Simulation summary

hexagonal strontium disilicide (SrSi2) (P6/mmm) by DFT (r2SCAN) → N(E) within ~0.2 eV of EF 0.553 states/eV per atom, average Fermi velocity 6.635 10⁵ m/s, Drude ħω_p (rms average over x, y and z) 5.952 eV, in-plane Drude plasma frequency 6.900 eV, intraband plasma frequency ωp (E ∥ c) 3.323 eV, direction-averaged ρλ 10.70 10⁻¹⁶ Ω m²
ZrTaSi2 (R-3m) by SevenNet-0 (machine-learned potential) (remark: doubtful: it relaxed to a cell whose proportions differ from the given one's by over 8%; without LO-TO splitting) → maximum zone-center phonon frequency (no LO-TO splitting) 375 cm-1
B11 AgZr (P4/nmm) by PET-OMAD-S (machine-learned potential) → cell volume per atom 19.4 Å³/atom; vs experiment: volume 19.85 Å³/atom (diffraction)
Pt (Fm-3m), -3% biaxial strain in the (001) plane by SevenNet-l3i5 (machine-learned potential) → total energy per atom referenced to zero strain 19.45 meV atom⁻¹, average of the two in-plane principal stresses (tension taken as positive) -7.161 GPa
RbO3I (R3m) by DFT-PBEsol (remark: doubtful: two programs disagree under PBEsol) → calculated band gap 2.42 eV; vs experiment: optical gap 4.0 eV (at an unstated temperature)
Li (Im-3m), -0.75% biaxial strain in the (111) plane by DFT-PBEsol → cell volume per atom 20.0 Å³/atom; vs experiment: unstrained Li (Im-3m): volume 21.61 Å³/atom (293 K, diffraction)
tetragonal GeSiC2 (P-4m2), +0.5% [001] uniaxial strain by mBJ+SOC → average electron effective mass 0.33 m₀
orthorhombic indium monoiodide (InI) (Cmcm) by DFT-PBE → cell volume per atom 39.0 Å³/atom; vs experiment: volume 37.35 Å³/atom (diffraction)
Be (P63/mmc), -0.75% biaxial strain in the (10-10) plane by DFT-PBE → cell volume per atom 7.8 Å³/atom; vs experiment: unstrained Be (P63/mmc): volume 8.11 Å³/atom (diffraction)
tetragonal TaHfC2 (P4/nmm) by DFT (r2SCAN) → bulk modulus B0 290 GPa
rhombohedral GaInN2 (R-3m), -3% biaxial strain parallel to (0001), zero out-of-plane strain by PBE+D3 → total energy per atom referenced to zero strain 32.78 meV atom⁻¹, average of the two in-plane principal stresses (tension taken as positive) -16.58 GPa
rock-salt tin monoarsenide, +2% [001] uniaxial strain by DFT (r2SCAN) → N(E) within ~0.2 eV of EF 0.312 states/eV per atom, average Fermi velocity 14.89 10⁵ m/s, Drude ħω_p (rms average over x, y and z) 8.723 eV, in-plane Drude plasma frequency 8.840 eV, intraband plasma frequency ωp (E ∥ c) 8.484 eV, direction-averaged ρλ 9.649 10⁻¹⁶ Ω m²
trigonal GaBP2 (P3m1), (0001) in-plane biaxial strain of +1.2% by PET-OMat-S (machine-learned potential) → cell volume per atom 16.3 Å³/atom
rhombohedral HgMgSeTe (R3m) by DFT-PBEsol → modulus of rigidity (Hill average) 13.62 GPa, polycrystalline Young's modulus (Hill) 36.87 GPa, c11 69.31 GPa, c12 35.72 GPa, c13 27.46 GPa
α-beryllium monoxide by DFT (r2SCAN) → average electron effective mass 0.58 m₀
α-zirconium, at 3 GPa by DFT (r2SCAN) → calculated band gap 0.00 eV; vs experiment: Zr (hexagonal, P63/mmc) at ambient pressure: band gap 0 eV (a metal, no gap)
trigonal MgB2C2 (P-3m1) by DFT-PBEsol → modulus of rigidity (Hill average) 182.8 GPa, polycrystalline Young's modulus (Hill) 434.5 GPa, c11 666.0 GPa, c12 56.26 GPa, c13 100.5 GPa
zinc-blende GaP (F-43m) by PBE+D3(BJ) → cell volume per atom 20.5 Å³/atom; vs experiment: volume 20.24 Å³/atom (diffraction)
ringwoodite (dimagnesium silicate), at 2.5 GPa by HSE06@PBE → calculated minimum direct band gap 7.102 eV; vs experiment: Mg2SiO4 (forsterite, Pnma) at ambient pressure: band gap 8.7 eV (300 K, normal-incidence specular reflectance)
rhombohedral lithium hexafluoroarsenate(V) (LiAsF6) (R-3), lattice parameters set to LiPF6 values by DFT-PBE → calculated minimum direct band gap 5.268 eV
rhombohedral aluminum trihydride (AlH3) (R-3c) by DFT (LDA) → bulk modulus B0 42 GPa; vs experiment: bulk modulus 47.9 GPa (298 K, DAC XRD compression)
cubic AlAgRuPt (F-43m) by PET-OMat-S (machine-learned potential) (remark: without LO-TO splitting) → maximum zone-center phonon frequency (no LO-TO splitting) 240 cm-1
rock-salt lanthanum monotelluride by DFT-PBE → bulk modulus B0 55 GPa; vs experiment: bulk modulus 55 GPa
tetragonal rutile tin(IV) oxide, at 8 GPa by DFT-PBEsol → volumetric strain -3.804 %